Relaxed structures from a DFT study of Ag on Ti's site in BaTiO3 (P4mm)

They can include metastable forms and reference structures, such as a clean host or a free molecule. Learned potentials proposed many of the starting structures, and made any amorphous part.

A periodic cell (AgBa26O78Ti25, atomic moments summing to 1 μB), relaxed in r2SCAN with forces of up to 0.11 eV/Å left:
130
Lattice="11.9159 3.972 0 0 11.9159 -4.1134 3.972 0 12.3402" pbc="T T T"
Ti 1.992 9.885 -2.165
Ti 5.952 9.934 -2.157
Ti 9.926 9.926 -2.156
Ti 9.952 13.901 -2.162
O 5.957 7.946 -2.004
O 1.986 7.969 -2.013
O 3.974 9.928 -2.002
O 7.946 9.928 -2.002
O 11.921 9.938 -2.006
O 1.981 11.872 -2.022
O 5.966 11.915 -1.997
O 9.924 11.921 -2.001
O 7.931 13.899 -2.005
O 11.911 13.898 -2.007
O 1.987 1.986 -0.136
Ba 3.954 3.949 -0.022
Ba 7.941 3.968 -0.042
Ba 3.976 7.947 -0.032
Ba 7.936 7.947 -0.034
Ba 11.93 7.924 -0.02
Ba 3.971 11.924 -0.024
Ba 7.944 11.912 -0.018
Ba 11.908 11.916 -0.031
O 5.975 1.984 0.11
O 1.985 5.978 0.103
O 5.955 5.955 0.117
O 9.91 5.956 0.094
O 1.986 9.933 0.119
O 5.955 9.931 0.118
O 9.932 9.925 0.113
O 9.932 13.904 0.11
Ti 1.974 5.998 1.948
Ti 9.879 5.954 1.945
Ag 1.985 1.986 2.05
Ti 6.002 1.983 1.954
Ti 5.927 5.953 1.955
Ti 5.953 9.927 1.962
Ti 9.925 9.924 1.953
Ti 1.983 9.954 1.96
Ti 9.926 13.897 1.956
O 4.019 1.983 2.096
O 1.989 4.019 2.092
O 5.969 3.976 2.114
O 9.919 3.967 2.11
O 3.978 5.961 2.109
O 7.96 5.958 2.102
O 11.867 5.96 2.087
O 1.987 7.926 2.106
O 5.962 7.936 2.106
O 9.924 7.943 2.108
O 3.971 9.92 2.107
O 7.945 9.928 2.106
O 11.916 9.933 2.107
O 5.955 11.908 2.112
O 9.933 11.913 2.104
O 11.924 13.895 2.103
O 13.901 15.87 2.136
Ba 3.97 3.961 4.093
Ba 7.942 3.969 4.1
Ba 11.918 3.981 4.086
Ba 3.97 7.942 4.091
Ba 7.941 7.943 4.088
Ba 11.915 7.935 4.087
Ba 3.976 11.909 4.096
Ba 7.941 11.914 4.081
Ba 11.913 11.915 4.088
O 5.957 1.983 4.242
O 5.959 5.952 4.22
O 9.931 5.956 4.227
O 5.956 9.913 4.218
O 9.933 9.924 4.226
O 13.901 9.922 4.227
O 9.944 13.896 4.217
O 13.903 13.89 4.227
O 1.983 1.983 4.338
Ti 5.948 1.981 6.095
Ti 5.954 5.957 6.066
Ti 9.929 5.954 6.073
Ti 5.954 9.925 6.066
Ti 9.924 9.929 6.067
Ti 13.896 9.922 6.07
Ti 9.913 13.895 6.063
Ti 13.894 13.901 6.068
O 7.95 1.982 6.22
O 5.958 3.972 6.222
O 9.936 3.968 6.22
O 3.975 5.954 6.216
O 7.946 5.955 6.218
O 11.904 5.955 6.25
Ti 13.896 5.962 6.157
O 5.958 7.935 6.212
O 9.931 7.942 6.221
O 3.975 9.928 6.22
O 7.947 9.927 6.218
O 11.918 9.928 6.22
O 5.96 11.895 6.177
O 9.933 11.912 6.218
O 13.904 11.913 6.223
O 11.926 13.901 6.217
O 3.98 1.982 6.252
O 13.899 7.953 6.25
Ba 3.976 3.972 8.205
Ba 7.941 3.962 8.192
Ba 11.903 3.962 8.209
Ba 3.967 7.937 8.187
Ba 7.947 7.941 8.187
Ba 11.901 7.95 8.209
Ba 7.926 11.93 8.208
Ba 11.918 11.912 8.192
O 5.964 1.982 8.33
O 5.958 5.971 8.333
O 9.919 5.957 8.344
O 13.884 5.957 8.324
O 5.958 9.913 8.331
O 9.927 9.933 8.344
O 13.9 9.933 8.347
O 13.903 13.902 8.343
Ti 5.947 1.971 10.209
Ti 5.957 5.931 10.174
Ti 9.918 5.954 10.182
Ti 13.892 5.956 10.187
O 3.956 1.986 10.288
O 7.968 1.982 10.293
O 5.959 3.995 10.291
O 9.929 3.974 10.333
O 13.902 3.976 10.33
O 7.94 5.965 10.338
O 11.913 5.959 10.326
O 13.903 7.943 10.334
Ba 3.989 0.015 12.316

A periodic cell (AgBa12O36Ti11, charge +1), relaxed in HSE06 with forces of up to 0.21 eV/Å left:
60
Lattice="-3.972 -7.944 -4.1134 3.972 -7.944 4.1134 -7.944 3.972 4.1134" pbc="T T T"
Ti -6.07 -5.967 -2.185
O -1.975 -11.902 -2.004
O -3.979 -9.949 -2.017
O -5.968 -7.964 -2.009
O -1.986 -7.971 -1.984
O -7.903 -5.96 -2.031
O -3.972 -5.983 -1.986
Ag -1.984 -5.97 -1.984
O -1.983 -3.973 -1.985
Ba -3.993 -7.958 -0.045
Ba -7.987 -3.956 -0.022
Ba -3.983 -3.988 -0.048
O -1.996 -13.906 0.129
O -5.974 -9.939 0.1
O -1.994 -9.945 0.141
O -9.924 -5.979 0.13
O -5.976 -5.969 0.143
O -1.988 -5.963 0.112
O -5.957 -1.994 0.122
O -1.975 -1.984 0.116
Ti -2.049 -9.972 1.933
Ti -6.006 -9.947 1.871
Ti -9.933 -6.048 1.92
Ti -6.013 -5.984 1.931
Ti -5.889 -2.024 1.916
Ti -1.942 -2.001 1.909
Ti -2.059 -6.003 1.997
O -5.943 -11.912 2.086
O -1.984 -11.916 2.116
O -7.918 -9.937 2.096
O -3.961 -9.931 2.096
O 0.03 -9.922 2.108
O -5.956 -7.96 2.105
O 2.002 -7.964 2.108
O -1.983 -7.919 2.109
O -7.945 -5.978 2.109
O -3.95 -5.972 2.099
O 0.039 -5.961 2.097
O -5.96 -3.977 2.105
O -1.993 -3.969 2.095
O -7.925 -1.985 2.121
O -4.015 -1.99 2.079
O -5.949 0.028 2.087
Ba -3.996 -3.979 4.046
Ba -3.986 -0.011 4.04
Ba -7.92 -11.886 4.104
Ba -7.93 -7.985 4.113
Ba -4.027 -7.993 4.099
Ba -0.024 -7.951 4.064
Ba -7.971 -3.982 4.066
Ba -0.028 -3.988 4.059
Ba -7.958 -0.017 4.058
O -2.001 -5.957 4.182
O -5.957 -9.945 4.297
O -5.958 -5.95 4.252
O -5.956 -1.988 4.26
Ti -2.087 -5.984 6.018
Ti -6.031 -5.88 6.048
Ti -6.003 -1.994 6.047
O -3.934 -5.951 6.203

A periodic cell (AgBa12O36Ti11, net moment 1 μB), relaxed in HSE06 with forces of up to 0.15 eV/Å left:
60
Lattice="-3.972 -7.944 -4.1134 3.972 -7.944 4.1134 -7.944 3.972 4.1134" pbc="T T T"
Ti -6.03 -5.964 -2.18
O -1.985 -11.911 -2.006
O -3.974 -9.949 -2.012
O -5.962 -7.958 -1.995
O -1.987 -7.995 -2.022
O -7.908 -5.965 -2.014
O -3.987 -5.982 -2.022
O -1.992 -3.944 -2.018
Ba -3.985 -7.953 -0.037
Ba -7.976 -3.961 -0.04
Ba -3.968 -3.993 -0.04
O -1.995 -13.907 0.13
O -5.962 -9.928 0.122
O -1.974 -9.934 0.129
O -9.935 -5.986 0.117
O -5.956 -5.949 0.132
O -5.945 -2.004 0.12
O -1.982 -1.997 0.146
O -1.991 -5.963 0.248
Ti -6.01 -9.942 1.948
Ti -2.03 -9.95 1.935
Ti -9.934 -6.01 1.922
Ti -5.986 -5.976 1.932
Ti -5.92 -2.015 1.921
Ti -2.034 -5.992 2.026
Ag -9.933 -1.997 2.045
Ti -1.96 -2.005 1.951
O -1.976 -11.918 2.112
O -3.939 -9.936 2.066
O 0.025 -9.924 2.108
O -1.984 -7.954 2.144
O 1.992 -7.958 2.115
O -5.96 -7.931 2.074
O -7.946 -5.974 2.098
O -3.983 -5.968 2.142
O 0.028 -5.964 2.136
O -5.965 -3.968 2.11
O -1.995 -3.957 2.148
O -7.924 -1.984 2.079
O -4.006 -1.992 2.099
O -5.955 0.004 2.105
O -5.951 -9.949 3.987
Ba -7.941 -7.979 4.082
Ba -4.017 -7.986 4.087
Ba -0.009 -7.958 4.084
Ba -7.978 -3.972 4.064
Ba -3.99 -3.97 4.072
Ba -0.024 -3.976 4.083
Ba -7.973 -0.023 4.065
Ba -3.979 -0.016 4.056
O -1.995 -5.978 4.228
O -5.976 -5.943 4.245
O -5.99 -1.992 4.251
Ti -2.064 -5.98 6.049
Ti -6.016 -5.925 6.042
Ti -6.004 -1.996 6.049
O -3.95 -5.96 6.216
O -1.98 -3.998 6.181
O -3.978 -1.993 6.176
Ba -3.965 -3.953 8.2

A periodic cell (AgBa12O36Ti11, charge -1), relaxed in HSE06 with forces of up to 0.19 eV/Å left:
60
Lattice="-3.972 -7.944 -4.1134 3.972 -7.944 4.1134 -7.944 3.972 4.1134" pbc="T T T"
Ti -6.009 -5.958 -2.174
O -1.983 -11.916 -2.001
O -3.956 -9.951 -2.017
O -1.985 -8.012 -2.029
O -5.958 -7.936 -2.01
O -7.91 -5.964 -2.012
O -4.002 -5.971 -2.02
Ag -1.995 -5.97 -2.049
O -1.985 -3.933 -2.004
Ba -7.986 -3.953 -0.056
Ba -3.984 -7.949 -0.039
Ba -3.948 -3.982 -0.034
Ba -0.041 -3.99 -0.028
O -1.978 -13.896 0.128
O -1.942 -9.935 0.117
O -9.928 -5.981 0.116
O -5.956 -5.917 0.121
O -5.962 -2.015 0.122
O -1.981 -1.997 0.162
O -1.99 -5.987 0.341
Ti -2.022 -9.935 1.93
Ti -9.925 -5.99 1.927
Ti -5.974 -5.97 1.923
Ti -5.936 -2.008 1.928
Ti -6.005 -9.943 2.008
O -3.927 -9.939 2.004
O -5.967 -7.908 2.015
Ti -1.954 -2.007 2.034
O -1.977 -11.914 2.109
O 0.023 -9.926 2.121
O 1.994 -7.959 2.129
O -7.941 -5.97 2.098
Ti -2.017 -5.984 2.072
O -5.971 -3.968 2.116
O -7.926 -1.987 2.072
O -4.02 -1.996 2.093
O -5.963 -0.014 2.116
O -1.987 -7.987 2.175
O -4.002 -5.966 2.17
O 0.024 -5.972 2.178
O -1.996 -3.974 2.166
O -5.959 -9.938 3.776
Ba -7.924 -7.977 4.082
Ba -4.036 -7.992 4.078
Ba 0.008 -7.975 4.1
Ba -7.972 -3.964 4.07
Ba -3.992 -3.957 4.082
Ba -0.025 -3.964 4.091
O -1.991 -1.971 4.09
Ba -3.971 -0.022 4.058
O -6.019 -1.995 4.247
O -5.981 -5.951 4.263
O -2.003 -6.017 4.251
Ti -6 -1.988 6.047
Ti -2.058 -5.98 6.058
Ti -6.015 -5.936 6.068
O -1.988 -4.028 6.128
O -4.014 -1.994 6.127
O -3.954 -5.965 6.232
Ba -3.966 -3.959 8.207

A periodic cell (AgBa12O36Ti11, charge -2, net moment 1 μB), relaxed in HSE06 with forces of up to 0.21 eV/Å left:
60
Lattice="-3.972 -7.944 -4.1134 3.972 -7.944 4.1134 -7.944 3.972 4.1134" pbc="T T T"
Ti -5.966 -5.957 -2.17
Ag -1.99 -5.958 -2.056
O -1.979 -11.941 -1.986
O -3.958 -9.968 -2.013
O -1.979 -8.107 -2.009
O -5.978 -7.934 -2.001
O -7.962 -5.943 -1.99
O -4.121 -5.947 -1.989
O -5.947 -9.909 0.013
Ba -3.977 -7.948 -0.042
Ba -7.977 -3.953 -0.047
Ba -3.947 -3.974 -0.035
O -1.996 -13.889 0.126
O -1.943 -9.943 0.13
O -9.931 -5.994 0.106
O -5.97 -5.916 0.131
O -5.932 -2.004 0.108
O -1.975 -1.971 0.168
O -1.994 -5.975 0.318
Ti -1.992 -9.933 1.942
Ti -9.938 -5.973 1.934
Ti -5.965 -5.96 1.936
Ti -5.959 -2.001 1.928
Ti -5.967 -9.936 2.014
O -3.932 -9.917 2.025
O -5.947 -7.905 2.034
Ti -1.992 -1.996 2.024
O -2.004 -11.887 2.12
O 1.997 -11.753 2.127
O 0.007 -9.893 2.11
O 1.997 -7.914 2.14
O -7.92 -5.987 2.109
Ti -1.996 -5.974 2.058
O -5.932 -3.971 2.109
O -7.8 -1.985 2.096
O -3.96 -1.995 2.109
O -5.933 0.004 2.104
O -1.993 -7.967 2.17
O -3.991 -5.969 2.168
O 0.008 -5.965 2.162
O -1.994 -3.972 2.16
O -5.954 -9.926 3.821
Ba -7.919 -7.967 4.073
Ba -4.013 -7.973 4.082
Ba 0.016 -7.958 4.096
Ba -7.961 -3.959 4.064
Ba -3.972 -3.953 4.09
Ba -0.012 -3.959 4.089
Ba -7.974 -0.005 4.078
Ba -3.963 -0.015 4.072
O -1.994 -5.996 4.249
O -5.972 -5.922 4.241
O -5.986 -1.986 4.247
Ti -1.998 -5.972 6.065
Ti -5.976 -5.942 6.062
O -1.976 -4 6.145
Ti -5.971 -1.983 6.055
O -4 -1.984 6.149
O -3.947 -5.926 6.232
Ba -3.96 -3.957 8.2

A periodic cell (AgBa12O36Ti11, charge -3), relaxed in HSE06 with forces of up to 0.13 eV/Å left:
60
Lattice="-3.972 -7.944 -4.1134 3.972 -7.944 4.1134 -7.944 3.972 4.1134" pbc="T T T"
Ti -5.989 -5.959 -2.162
O -1.978 -11.977 -1.964
O -1.982 -8.218 -1.959
O -6.002 -7.944 -1.997
O -8.002 -5.928 -1.966
O -4.237 -5.932 -1.924
Ba -3.972 -7.941 -0.06
Ba -3.945 -3.987 -0.063
O -5.939 -9.913 0.023
Ba -7.985 -3.943 -0.026
O -2.016 -13.891 0.118
O -1.951 -9.973 0.138
O -9.941 -6.015 0.09
O -6.008 -5.924 0.142
O -5.913 -2.001 0.082
O -1.974 -1.942 0.17
O -2 -5.977 0.293
Ti -1.994 -9.941 1.95
Ti -9.943 -6.002 1.934
Ti -5.969 -5.961 1.947
Ti -5.933 -2.005 1.917
Ti -5.956 -9.93 2.008
O -3.938 -9.903 2.03
O -5.937 -7.912 2.041
Ti -1.998 -5.977 2.037
Ag -9.939 -1.988 1.97
Ti -1.993 -1.992 2.012
O -2.04 -11.872 2.13
O -0.007 -9.864 2.095
O -7.913 -6.022 2.119
O -0.003 -5.968 2.141
O -5.902 -3.989 2.097
O -2 -3.982 2.144
O -0.002 -2.056 2.099
O -3.925 -2.003 2.126
O -5.907 0.018 2.086
O 2.006 -11.641 2.171
O -2.003 -7.959 2.16
O 2.002 -7.882 2.161
O -3.988 -5.982 2.16
O -7.685 -1.987 2.151
O -5.946 -9.926 3.814
Ba -7.973 -3.956 4.03
Ba -7.981 -0.014 4.041
Ba -7.92 -11.888 4.096
Ba -7.911 -7.98 4.089
Ba -4.014 -7.977 4.092
Ba 0.009 -7.951 4.084
Ba -3.959 -3.955 4.088
Ba -0.017 -3.961 4.089
Ba -3.958 -0.021 4.081
O -1.994 -5.988 4.241
O -5.969 -5.901 4.214
O -5.952 -1.987 4.256
Ti -1.994 -5.971 6.07
Ti -5.975 -5.913 6.052
O -1.966 -3.985 6.147
Ti -5.96 -1.984 6.067
O -3.938 -5.889 6.228
O -3.986 -1.982 6.159

A periodic cell (AgBa12O36Ti11, charge -1, net moment 2 μB), relaxed in HSE06 with forces of up to 0.20 eV/Å left:
60
Lattice="-3.972 -7.944 -4.1134 3.972 -7.944 4.1134 -7.944 3.972 4.1134" pbc="T T T"
Ti -6.001 -5.965 -2.178
O -1.984 -11.944 -1.987
O -1.991 -8.103 -2.006
O -5.989 -7.967 -1.998
O -7.952 -5.955 -2.003
O -4.12 -5.969 -1.998
Ba -3.975 -3.989 -0.054
Ba -3.996 -7.958 -0.046
Ba -7.987 -3.968 -0.037
O -2.018 -13.906 0.125
O -1.98 -9.951 0.135
O -5.957 -9.93 0.128
O -9.94 -6.008 0.107
O -5.981 -5.955 0.139
O -5.926 -2.005 0.107
O -1.986 -1.982 0.145
O -1.998 -5.969 0.192
Ti -2.024 -9.947 1.942
Ti -9.95 -6 1.926
Ti -5.985 -5.971 1.939
Ti -5.947 -2.01 1.919
Ti -5.999 -9.94 1.979
Ti -2.024 -5.981 1.998
Ag -9.943 -1.998 2.037
Ti -1.997 -1.998 1.952
O -5.948 -11.931 2.077
O -2.009 -11.902 2.113
O 1.996 -11.778 2.11
O -7.946 -9.936 2.084
O -3.942 -9.924 2.079
O 0.012 -9.902 2.097
O -5.952 -7.938 2.088
O -1.994 -7.947 2.126
O 1.999 -7.928 2.127
O -7.935 -5.997 2.109
O -3.974 -5.979 2.124
O 0.008 -5.968 2.114
O -5.937 -3.987 2.1
O -2.001 -3.985 2.127
O -7.806 -1.993 2.097
O -3.962 -2.006 2.11
O -0.012 -2.033 2.105
O -5.933 0.007 2.089
O -5.957 -9.943 4.014
Ba -7.932 -11.907 4.093
Ba -7.936 -7.974 4.088
Ba -4.012 -7.977 4.086
Ba -0.013 -7.953 4.072
Ba -7.969 -3.976 4.061
Ba -3.978 -3.969 4.076
Ba -0.033 -3.975 4.078
Ba -7.966 -0.013 4.062
Ba -3.979 -0.017 4.067
O -1.993 -5.973 4.215
O -5.967 -5.923 4.225
O -5.963 -1.993 4.25
Ti -6 -5.936 6.037
Ti -2.019 -5.977 6.05
Ti -5.995 -1.994 6.052
O -3.938 -5.936 6.213

A periodic cell (AgBa12O36Ti11, charge +1), relaxed in DD-RSH-CAM with forces of up to 0.21 eV/Å left:
60
Lattice="-3.972 -7.944 -4.1134 3.972 -7.944 4.1134 -7.944 3.972 4.1134" pbc="T T T"
Ti -6.079 -5.965 -2.187
O -1.975 -11.905 -2.006
O -3.976 -9.949 -2.022
O -5.968 -7.959 -2.014
O -1.984 -7.969 -1.98
O -7.907 -5.959 -2.033
O -3.962 -5.981 -1.983
Ag -1.982 -5.971 -1.982
O -1.981 -3.979 -1.982
Ba -3.99 -7.955 -0.052
Ba -3.981 -3.989 -0.054
Ba -7.989 -3.956 -0.02
O -1.994 -13.906 0.14
O -5.975 -9.936 0.089
O -9.924 -5.98 0.14
O -5.979 -5.97 0.149
O -1.987 -5.965 0.138
O -5.96 -1.997 0.128
O -1.973 -1.981 0.122
O -1.993 -9.948 0.152
Ti -6.002 -9.945 1.848
Ti -2.047 -9.966 1.934
Ti -9.934 -6.056 1.918
Ti -6.01 -5.984 1.927
Ti -5.888 -2.024 1.912
Ti -1.944 -2.002 1.908
Ti -2.056 -6.001 1.986
O -5.948 -11.908 2.081
O -1.989 -11.918 2.115
O -7.911 -9.937 2.093
O -3.966 -9.934 2.093
O 0.033 -9.923 2.107
O -5.958 -7.965 2.1
O 2.002 -7.962 2.107
O -1.989 -7.925 2.11
O -7.944 -5.981 2.108
O -3.954 -5.974 2.101
O 0.043 -5.962 2.099
O -5.96 -3.976 2.099
O -1.994 -3.965 2.093
O -7.925 -1.987 2.125
O -4.016 -1.989 2.074
O -5.952 0.028 2.081
Ba -3.999 -3.982 4.039
Ba -3.99 -0.009 4.035
Ba -7.919 -11.887 4.107
Ba -7.93 -7.983 4.116
Ba -4.028 -7.99 4.099
Ba -0.026 -7.95 4.059
Ba -7.971 -3.982 4.061
Ba -0.028 -3.989 4.054
Ba -7.957 -0.018 4.052
O -2.005 -5.957 4.192
O -5.958 -9.945 4.32
O -5.961 -5.95 4.263
O -5.954 -1.989 4.27
Ti -2.085 -5.982 6.013
Ti -6.026 -5.871 6.048
Ti -6.001 -1.993 6.046
O -3.935 -5.949 6.202

A periodic cell (AgBa12O36Ti11, net moment 1 μB), relaxed in DD-RSH-CAM with forces of up to 0.17 eV/Å left:
60
Lattice="-3.972 -7.944 -4.1134 3.972 -7.944 4.1134 -7.944 3.972 4.1134" pbc="T T T"
Ti -6.024 -5.987 -2.198
O -1.996 -11.903 -2.016
O -3.966 -9.947 -2.029
O -1.982 -8.023 -2.014
O -5.965 -7.903 -2.013
O -3.977 -5.964 -2.04
O -7.896 -5.938 -2.002
Ba -3.97 -7.94 -0.07
Ba -0.058 -7.936 -0.051
Ba -3.943 -4.008 -0.067
Ba -0.036 -11.925 -0.007
O -5.955 -9.894 0.01
Ba -7.937 -3.978 -0.046
Ba -0.076 -4.016 -0.042
O -1.983 -13.892 0.118
O -1.932 -9.936 0.119
O -9.927 -5.98 0.107
O -5.935 -2.014 0.139
O -5.935 -5.962 0.178
O -1.995 -2.008 0.171
O -1.993 -5.966 0.361
Ti -2.055 -9.958 1.93
Ti -6.102 -9.863 1.872
Ti -9.95 -5.987 1.923
Ti -5.928 -2.073 1.931
O -3.861 -9.887 2.006
Ti -5.996 -5.981 1.96
Ti -1.972 -2.051 2.003
Ag -9.924 -2.004 2.049
O -1.96 -11.903 2.112
O -5.953 -11.81 2.106
O 0.074 -9.921 2.113
O 2.007 -7.95 2.104
O -5.962 -7.948 2.112
O -7.923 -5.98 2.088
Ti -2.061 -6.027 2.084
O -5.952 -3.968 2.116
O -7.913 -1.99 2.058
O -4.03 -1.984 2.112
O -5.962 0.037 2.103
O -1.95 -7.944 2.198
O -3.983 -5.981 2.198
O 0.052 -5.952 2.171
O -2.001 -3.928 2.171
O -5.944 -10.226 3.741
Ba -3.998 -0.003 4.036
Ba -4.015 -8.018 4.088
Ba 0.008 -7.98 4.094
Ba 3.934 -7.951 4.103
Ba -4.008 -3.972 4.094
Ba -0.02 -3.961 4.102
O -5.97 -5.94 4.245
O -6.029 -1.983 4.239
O -1.995 -5.931 4.302
Ti -6.035 -5.911 6.045
Ti -6.047 -1.966 6.037
Ti -2.076 -6.072 6.105
O -3.987 -1.929 6.091
O -5.937 -7.931 6.16
O -3.928 -5.954 6.241

A periodic cell (AgBa12O36Ti11, charge -1), relaxed in DD-RSH-CAM with forces of up to 0.18 eV/Å left:
60
Lattice="-3.972 -7.944 -4.1134 3.972 -7.944 4.1134 -7.944 3.972 4.1134" pbc="T T T"
Ti -6.015 -5.957 -2.175
Ag -1.994 -5.969 -2.056
O -1.986 -11.916 -2.007
O -3.954 -9.953 -2.017
O -1.988 -8.012 -2.03
O -5.957 -7.931 -2.007
O -7.91 -5.963 -2.011
O -3.996 -5.969 -2.015
O -1.987 -3.932 -2.003
Ba -7.984 -3.947 -0.052
Ba -3.981 -7.948 -0.044
Ba -3.949 -3.985 -0.034
Ba -0.049 -3.988 -0.042
O -1.979 -13.897 0.14
O -1.94 -9.937 0.127
O -9.93 -5.982 0.125
O -5.957 -5.917 0.127
O -5.958 -2.013 0.131
O -1.981 -1.997 0.181
O -1.988 -5.984 0.353
Ti -2.023 -9.935 1.928
Ti -9.926 -5.995 1.923
Ti -5.976 -5.97 1.918
Ti -5.932 -2.009 1.923
Ti -6.009 -9.942 1.999
O -3.92 -9.939 2.004
O -5.967 -7.902 2.012
Ti -1.955 -2.007 2.037
O -1.976 -11.915 2.11
O 0.03 -9.928 2.121
O 1.991 -7.959 2.125
O -7.943 -5.971 2.094
Ti -2.019 -5.984 2.073
O -5.971 -3.966 2.117
O -7.926 -1.988 2.078
O -4.023 -1.995 2.099
O -5.961 -0.012 2.113
O -1.985 -7.987 2.174
O -4.002 -5.969 2.17
O 0.029 -5.971 2.176
O -1.992 -3.973 2.168
O -5.957 -9.938 3.769
Ba -7.93 -7.983 4.081
Ba -4.037 -7.998 4.081
Ba 0.012 -7.976 4.1
Ba -7.98 -3.966 4.058
Ba -3.994 -3.961 4.076
Ba -0.017 -3.965 4.092
O -1.989 -1.973 4.09
Ba -3.968 -0.021 4.055
O -2.003 -6.017 4.249
O -5.984 -5.952 4.273
O -6.02 -1.995 4.259
Ti -2.061 -5.978 6.048
Ti -5.997 -1.988 6.05
Ti -6.015 -5.931 6.063
O -1.988 -4.03 6.122
O -4.013 -1.995 6.121
O -3.95 -5.964 6.227
Ba -3.972 -3.955 8.208

A periodic cell (AgBa12O36Ti11, charge -2, net moment 1 μB), relaxed in DD-RSH-CAM with forces of up to 0.32 eV/Å left:
60
Lattice="-3.972 -7.944 -4.1134 3.972 -7.944 4.1134 -7.944 3.972 4.1134" pbc="T T T"
Ti -5.965 -5.958 -2.171
Ag -1.99 -5.958 -2.05
O -1.979 -11.941 -1.989
O -3.957 -9.969 -2.011
O -1.979 -8.113 -2.009
O -5.979 -7.934 -1.999
O -7.962 -5.943 -1.993
O -4.125 -5.946 -1.99
Ba -7.979 -3.952 -0.053
O -5.946 -9.909 0.024
Ba -3.977 -7.948 -0.048
Ba -3.946 -3.974 -0.04
O -1.997 -13.89 0.135
O -1.942 -9.943 0.142
O -9.933 -5.995 0.115
O -5.97 -5.916 0.139
O -5.93 -2.004 0.117
O -1.975 -1.971 0.185
O -1.992 -5.973 0.328
Ti -1.992 -9.933 1.942
Ti -9.94 -5.973 1.931
Ti -5.965 -5.959 1.933
Ti -5.96 -2 1.925
Ti -5.969 -9.936 2.014
O -3.928 -9.917 2.024
O -5.946 -7.902 2.032
Ti -1.995 -1.997 2.027
O -2.004 -11.886 2.118
O 1.997 -11.747 2.126
O 0.009 -9.892 2.109
O 1.997 -7.915 2.138
O -7.918 -5.988 2.106
Ti -1.996 -5.973 2.06
O -5.931 -3.971 2.105
O -7.794 -1.985 2.095
O -3.96 -1.995 2.111
O -5.933 0.006 2.099
O -1.993 -7.966 2.169
O -3.99 -5.97 2.166
O 0.01 -5.966 2.162
O -1.994 -3.972 2.163
O -5.953 -9.926 3.816
Ba -7.92 -7.97 4.067
Ba -4.014 -7.975 4.077
Ba 0.018 -7.958 4.092
Ba -7.963 -3.96 4.057
Ba -3.973 -3.952 4.086
Ba -0.011 -3.959 4.085
Ba -7.976 -0.004 4.072
Ba -3.964 -0.016 4.067
O -5.973 -5.92 4.249
O -1.993 -5.996 4.252
O -5.988 -1.987 4.259
Ti -1.997 -5.972 6.059
Ti -5.977 -5.942 6.057
O -1.976 -4.003 6.142
Ti -5.973 -1.983 6.055
O -4.002 -1.984 6.148
O -3.944 -5.925 6.228
Ba -3.961 -3.956 8.196

A periodic cell (AgBa12O36Ti11, charge -3), relaxed in DD-RSH-CAM with forces of up to 0.14 eV/Å left:
60
Lattice="-3.972 -7.944 -4.1134 3.972 -7.944 4.1134 -7.944 3.972 4.1134" pbc="T T T"
Ti -5.995 -5.959 -2.164
O -1.978 -11.978 -1.965
O -1.981 -8.232 -1.966
O -6.005 -7.945 -1.996
O -8.004 -5.928 -1.968
O -4.249 -5.934 -1.93
Ba -3.969 -7.938 -0.066
Ba -3.942 -3.992 -0.072
O -5.938 -9.912 0.03
Ba -7.986 -3.94 -0.027
O -2.022 -13.892 0.127
O -9.943 -6.021 0.095
O -5.905 -2.003 0.086
O -1.952 -9.973 0.15
O -6.008 -5.925 0.152
O -1.974 -1.943 0.185
O -1.998 -5.975 0.308
Ti -1.996 -9.939 1.95
Ti -9.945 -6.009 1.929
Ti -5.969 -5.961 1.945
Ti -5.925 -2.007 1.91
Ti -5.957 -9.929 2.006
O -3.936 -9.903 2.031
O -5.937 -7.91 2.041
Ti -1.999 -5.977 2.042
Ag -9.938 -1.988 1.983
Ti -1.992 -1.993 2.014
O -2.042 -11.87 2.129
O -0.007 -9.86 2.093
O -7.911 -6.025 2.117
O -0.001 -5.967 2.144
O -5.898 -3.99 2.093
O -2 -3.982 2.149
O -0.001 -2.059 2.099
O -7.67 -1.988 2.144
O -3.923 -2.004 2.128
O -5.904 0.02 2.081
O 2.005 -11.626 2.164
O -2.002 -7.958 2.163
O 2.003 -7.881 2.16
O -3.987 -5.982 2.162
O -5.946 -9.927 3.807
Ba -7.98 -3.952 4.019
Ba -7.987 -0.017 4.031
Ba -7.919 -11.887 4.096
Ba -7.912 -7.982 4.089
Ba -4.016 -7.98 4.091
Ba 0.011 -7.953 4.082
Ba -3.959 -3.954 4.086
Ba -0.015 -3.958 4.088
Ba -3.957 -0.02 4.08
O -1.992 -5.986 4.245
O -5.97 -5.895 4.219
O -5.952 -1.988 4.27
Ti -5.978 -5.906 6.045
Ti -1.996 -5.97 6.065
O -1.967 -3.987 6.145
Ti -5.962 -1.984 6.068
O -3.936 -5.886 6.223
O -3.986 -1.982 6.16
